Computed values

Compound, Space group, Case, Functional, Magnetic moment [μB per atom], lab value
β-oxygen (O), -, "+2% biaxial strain in the (0001) plane, other dimensions held", DFT-LDA, 1.0, -
Co-Pd compound CoPd3, No. 129, -, PBEsol+SOC, 0.6, "CoPd3 (alloy, Fm-3m): saturation moment per atom 0.85 μB (magnetic induction)"
calcium cobalt antimonide CaCoSb2, No. 129, at 6 GPa, HSE, 0.4, -
chromium bismuth telluride Cr2BiTe6, No. 162, spins alternating (0001) planes, DFT-LDA, 0.0, -